First-principles data

crystal, space group, case, functional, remark, result, measured
HfNbCSb, No. 186, -, PET-OMat-S (machine-learned potential), -, elastic constant C44 102.9 GPa; Poisson's ratio (Hill average) 0.293; longitudinal speed of sound in a polycrystal 5.011 km/s; transverse speed of sound in a polycrystal 2.711 km/s; elastic Debye temperature 351.9 K, -
Mg2Si, No. 225, -, PBEsol, without LO-TO splitting, top optical phonon 282 cm⁻¹, highest zone-centre phonon 267 cm⁻¹ (at 300 K)
FeCo4Ge3, No. 123, -, PBEsol, -, lattice constant a 2.889 Å; lattice constant c 11.21 Å; density 9.046 g/cm³; mean distance to the nearest neighbour 2.467 Å, -
TiHfCN, No. 119, -, MACE-MPA-0 (machine-learned potential), without LO-TO splitting, top optical phonon 663 cm⁻¹, -
NaLiAu2F8, No. 12, -, SevenNet-l3i5 (machine-learned potential), -, volume 15.1 Å³ per atom, -
AlN, No. 216, -, DSH, -, theoretical band gap 5.42 eV, "band gap 5.34 eV (zinc blende, indirect)"
LuScAu2O6, No. 10, "biaxial ε_∥ = +3%, (100) plane", HSE06, -, volume 14.0 Å³ per atom, -
HfZnBi, I4/mmm, on the lattice of TiZnBi, PBEsol, without LO-TO splitting, top optical phonon 198 cm⁻¹, -